{"formula": "rhombohedral V₂O₃", "measured": "a = 4.95, c = 14 Å (corundum), density = 4.87 g/cm³ (corundum, given as specific gravity)", "xc": "DFT (PBE)", "lattice constant a [Å]": 4.859, "lattice constant c [Å]": 14.33, "density [g/cm³]": 5.095, "mean distance to the nearest neighbour [Å]": 1.972}
{"formula": "ZnGeBr₆", "case": "2D form, on the lattice of CdGeBr6", "xc": "HSE06@PBE", "electron affinity [eV]": 5.35}
{"formula": "LaPb₂TaO₆", "sg": "Pmm2", "xc": "DFT (PBE)", "density [g/cm³]": 7.597, "mean distance to the nearest neighbour [Å]": 2.099, "lattice constant a [Å]": 3.994, "lattice constant b [Å]": 8.081, "lattice constant c [Å]": 5.623, "mean distance from the La site to its 6 nearest neighbours [Å]": 2.514}
{"formula": "wurtzite ZnS", "sg": "P63mc", "case": "+2.25% uniaxial strain along [0001], other dimensions held", "measured": "unstrained ZnS (F-43m): highest zone-centre phonon = 278 cm⁻¹ (at 16 K, by Raman scattering)", "xc": "PET-OMat-S+D3(BJ) (machine-learned potential)", "remark": "without LO-TO splitting", "highest zone-center phonon frequency [cm-1]": 321}